monoclinic TaNb₃P₄ (Cc) (Cc-ordered, unlike-pair fraction 50%) was studied in GGA-PBE, where its ΔHf equals -1.02 eV atom⁻¹.
In experiments on LaNbO4 (monoclinic fergusonite, C2/c), the band gap is 4.35 eV (powder, UV-vis diffuse reflectance). orthorhombic LaNbO₄ (lanthanum niobate) (Cmmm) was studied in r²SCAN, where its calculated band-gap energy equals 2.42 eV.
Within LDA, tetragonal YSc₂InN₄ (I4/mmm) ([110]–[001] shear strain: +6.75%) is found to have an E_strained − E_unstrained of 22.21 meV/atom, a shear stress of 8.735 GPa and a hole effective mass (harmonic mean over directions) of 0.379 mₑ.
rhombohedral RuCo₂TiSi₄ (R3̄m) (with the lattice vectors of RuCo₂NiSi₄) was studied in GGA-PBE, where its calculated band-gap energy equals 0.00 eV.